DFT results

According to rev-vdW-DF2, NbW₂GeSi₅ [Cm] has a cell volume per atom of 14.4 Å³ per atom.
According to r²SCAN+D3(BJ), Al2TeSe [P3m1] has an elastic stiffness coefficient c13 of 8.68 GPa, an elastic stiffness coefficient c33 of 29.34 GPa, an elastic stiffness coefficient c44 of 7.66 GPa and a polycrystalline Poisson's ratio ν (Hill average) of 0.247.
According to rSCAN, a free-standing 2D crystal of CoPS₄ has a calculated VBM–CBM gap of 1.14 eV.
At the PET-OMAD-S (machine-learned potential) level, indium aluminum phosphide (InAl₂P₃) [P3m1] shows an elastic stiffness coefficient c44 of 31.29 GPa, a polycrystalline Poisson's ratio ν (Hill average) of 0.294, an empirical-model Hv of 5.478 GPa, a longitudinal wave velocity of the polycrystalline aggregate of 6.148 km s⁻¹, a transverse sound velocity vt of the polycrystalline aggregate of 3.321 km s⁻¹ and an elastic-constant Debye temperature TD of 393.7 K.
According to PBE, AgAuSn₂ intermetallic [P-3m1] (remark: without LO-TO splitting) has a highest-frequency Γ mode without LO–TO splitting of 155 cm⁻¹.
When SrSnO3 (perovskite, Pnma) is measured, the density is 6.434 g/cm³ (from unit-cell volume). At the PBE level, cubic SrSnO3 [Pm-3m] shows a unit-cell edge length a of 4.101 angstrom, a D_calc of 6.123 g/cc, a mean nearest-neighbour (NN) spacing of 2.220 angstrom and a smallest separation between any tin atom and another atom of 2.051 angstrom.
At the PET-MAD-S 1.6 (machine-learned potential) level, ordered Ba₀.₅Sr₀.₅Ga₄ [C2/m] (-1% uniaxial strain along [100]) shows a cell volume per atom of 21.5 Å³ per atom.
At the PBE level, La2ScFeO6 [P4/mmm] shows an average DOS within approximately ±0.2 eV of the Fermi level of 0.443 states/eV per atom and a near-EF spin polarization of -78.30 %.
Measurements on Ge (Fd-3m) find a shear modulus of 54.8 GPa, a Young's modulus of 132 GPa and a Poisson's ratio of 0.207 (isotropic average of measured elastic constants). Measurements on Ge (diamond, Fd-3m) find a Vickers hardness of 780 kgf/mm², or 7.65 GPa. According to PBE, Ge [Ia-3] has an average DOS within approximately ±0.2 eV of the Fermi level of 0.197 states/eV per atom, a VRH shear modulus G of 37.37 GPa, an E_VRH of 92.34 GPa, an energy relative to the lonsdaleite phase of 119.3 meV/atom, a polycrystalline Poisson's ratio ν (Hill average) of 0.235 and an empirical-model Hv of 5.643 GPa.
At the CHGNet 0.3.0+D3(BJ) (machine-learned potential) level, lead zirconium titanium oxide (Pb₂ZrTiO₆) [P4mm] (-3% uniaxial strain along [001], other dimensions held) shows a strain energy per atom of 5.822 meV/atom and a uniaxial stress σ (positive in tension) of -4.654 GPa.
At the PET-MAD-S 1.6 (machine-learned potential) level, ordered Hf₀.₅Zr₀.₅N [R3m] shows an E_form of -1.66 eV atom⁻¹.
According to vdW-DF-C09, TlRbH2 [P4/mmm] has a B0 of 22 GPa.